DFT results

(01-15) Fe2Co2Ge surface (R-3m) by DFT (r2SCAN) → workfunction 4.72 eV
NaCl-type lanthanum mononitride by DFT (r2SCAN) → cell volume per atom 18.7 Å3/atom [measured: volume 18.30 Å³/atom (diffraction)]
Sr4Te3 (Pm-3m) by r²SCAN with the gap of HSE06, with independent particles → imaginary part of the film's refractive index at 193 nm 1.60, 193 nm refractive index (RI) of the film 1.79, thickness giving an optical density (OD) of 3 at a wavelength of 193 nm 67 nm
Ca4PBr5 (C2/m), temperature: 300, bands: hse06, carriers: electrons, doping: 19 by AMSET without the carriers' screening of phonons (r²SCAN's bands fitted to HSE06's, with spin-orbit coupling) → n-type Seebeck coefficient S (10¹⁹ cm⁻³, 300 K, AMSET) -277 μV/K, n-type PF_max at 300 K calculated with AMSET 3.1 μW/(cm K²), maximum n-type power factor along the best axis at 300 K (AMSET) 4.1 μW/(cm K²), n-type power factor anisotropy at 300 K (AMSET, best-axis peak over worst-axis value at the same doping) 1.8, maximum n-type thermoelectric figure of merit at 300 K for an assumed κ_L 0.08
RbYTe2 (P63/mmc) by r²SCAN+rVV10 → cell volume per atom 36.8 Å3/atom
Zn2SnSiN4 (Pmn21), temperature: 300, mass of: Si, mass: 72.6 by Boltzmann equation in r²SCAN, with Si's mass set to 72.6 → relative coherence contribution to the lattice thermal conductivity at 300 K (BTE, r2SCAN, one element's mass changed) 0.43 %, four-phonon scattering fraction for heat-carrying modes at 300 K from the Boltzmann transport equation with r2SCAN and an altered atomic mass for one element 3.3 %, phonon MFP at 50% κ_L accumulation at 300 K from the r2SCAN BTE with the atomic mass of one element modified 378.0 nm, BTE-calculated LTC along the a axis at 300 K using r2SCAN with one element assigned a different mass 42.49 W/(m·K), b-axis lattice thermal conductivity at 300 K (BTE, r2SCAN) with the atomic mass of one element changed 35.44 W/(m·K), r²SCAN Boltzmann transport lattice thermal conductivity κ_lat along c at 300 K with an artificial mass for one element 45.12 W/(m·K)
PbCo2(HPO3)3 (R3m) by r²SCAN+U → K_0 79 GPa
NaLi2Ag2 (P4/mmm) by DFT (r2SCAN) → cell volume per atom 21.5 Å3/atom